Simulation summary

Nb₃B₈ in Fmmm by PBE => formation energy per atom -0.56 eV/atom
Zn4N2IBr in Pmc21 by PBE => net magnetization 0.00 Bohr magnetons per atom
rock-salt cadmium selenide by r²SCAN+rVV10 => D_calc 7.03 g/cm3, formation energy with respect to competing phases 59 meV per atom, cohesive energy 2.68 eV/atom [expt.: CdSe (P63mc): cohesive energy = 484 kJ/mol, or 2.51 eV per atom (heats of formation); CdSe (cadmoselite, P63mc): density = 5.6738 g/cm³ (X-ray density)]
Cs₄Li₂RuP₄ in P-42m by r²SCAN linear response, Monte Carlo => linear-response Néel temperature TN 106 K
KHg₂ in P6/mmm by r2SCAN => D_calc 7.85 g/cm3, formation energy with respect to competing phases 17 meV per atom, cohesive energy 0.88 eV/atom, density of states at the Fermi energy 0.51 per eV per atom [expt.: KHg2 (α, KHg2 type, orthorhombic, Imma): density = 7.95 g/cm³]
LaTi₂Si₂ in I4/mmm by PBE => D_calc 4.83 g/cm3, formation energy with respect to competing phases 84 meV per atom, cohesive energy 5.44 eV/atom, density of states at the Fermi energy 1.14 per eV per atom
Cs3NiSiO5 in P21 by r²SCAN+U => net magnetization 0.00 Bohr magnetons per atom
Ca₂FeTiO₆ in P2₁/c by r²SCAN+U => D_calc 4.23 g/cm3, formation energy with respect to competing phases 36 meV per atom, density of states at the Fermi energy 0.18 per eV per atom
Zn₃FeInO₆ in R3m by r²SCAN+U => site magnetic moment (max.) 3.79 Bohr magnetons, saturation magnetic polarisation Js 0.00 T, min(E_non-FM) − EFM -210 meV per magnetic atom
SrAgSF in P4/nmm by HSE06 => calculated lowest direct bandgap 2.37 eV
LiCuO₂ in C2/m by HSEsol => formation energy per atom -1.12 eV/atom
CrAsO4 in I41md by HSE06 => net magnetization 0.00 Bohr magnetons per atom
CuCo₄S₄ in P-42m by r2SCAN => cell volume per atom 16.1 Å^3/atom
BeCN₂ in Pbcm by derived from r²SCAN and from AFQMC on cohesion (with the RPA's size correction) => cohesive energy density (CED) by auxiliary-field QMC 0.618 eV/Å³
CoSbO₄ in P2₁2₁2 by r²SCAN+U => cell volume per atom 10.7 Å^3/atom
Ba₃CrPaO₇ in I4mm by the learned potential PET-OMATPES, at its own relaxed structure and not DFT's => volume after relaxation with a machine learning potential 16.39 Å^3/atom, E_f (MLIP energies, MLIP-relaxed geometries) -3.186 eV/atom, ML-potential decomposition energy (negative if stable, all structures relaxed with the same potential) 68 meV per atom
CuMn₂O₅ in P-1, element: Li by the filling of voids (a learned potential's choice of filling) => inserted Li per f.u. 0.5
Ni₄CuAl₃ in Im-3m by PBE => shear modulus G 50.2 GPa, modulus of elasticity in tension 137 GPa
Ca5CdSn3 in Cmcm by r2SCAN => D_calc 4.13 g/cm3, formation energy with respect to competing phases 173 meV per atom, cohesive energy 2.90 eV/atom, density of states at the Fermi energy 0.62 per eV per atom
K₃FeO₃ in C2/m by PBE => calculated VBM–CBM gap 1.36 eV
SrTi(BO₃)₂ in R-3 by r²SCANh => formation energy per atom -3.07 eV/atom
CuMn(CO₃)₂ in P-1, start: HSE06 by spin-polarised G₀W₀@HSE06 (with PBE+U's spin-orbit coupling added) => HSE06+G0W0 band gap with spin-orbit coupling 4.32 eV, conduction band edge spin splitting (HSE06+G0W0 with SOC) 2.41 eV, HSE06+G0W0+SOC energy of the lowest empty d level relative to the conduction band minimum 0.00 eV
inverse spinel NiFe2O4 in Imma, transition: Curie by r²SCAN+U fit to orders, Monte Carlo => Curie temperature TC by total-energy mapping 718 K [expt.: NiFe2O4 (trevorite, Fd-3m): Curie temperature = 585 °C, or 858 K]
Cs₂TlBiBr₆ in C2/m by r2SCAN => net magnetization 0.00 Bohr magnetons per atom
Mn₄Ni₃Cu₃Si₂ in Amm2 by r2SCAN => cell volume per atom 12.3 Å^3/atom
KAlSiO₄ in R-3m by HSE06 => calculated VBM–CBM gap 6.30 eV
PbBi₂S₄ in C2/m by r²SCAN+rVV10 => formation energy per atom -0.50 eV/atom
LaIn₇ in P4/mmm by r2SCAN => D_calc 7.32 g/cm3, cohesive energy 2.84 eV/atom, density of states at the Fermi energy 0.475 per eV per atom
LiCuF4 in Cmc21 by r2SCAN => cell volume per atom 11.5 Å^3/atom
Co₂FeO₃F in C2/m by r²SCAN+U+rVV10 => site magnetic moment (max.) 4.00 Bohr magnetons, saturation magnetic polarisation Js 0.76 T, min(E_non-FM) − EFM -70 meV per magnetic atom
Mn₂O(CN₂) in P-6m2 by r2SCAN => cell volume per atom 10.9 Å^3/atom
delafossite NdCuO₂ by r2SCAN (remark: 4f levels left out) => calculated lowest direct bandgap 2.75 eV [expt.: optical gap = 3.14 eV (powder)]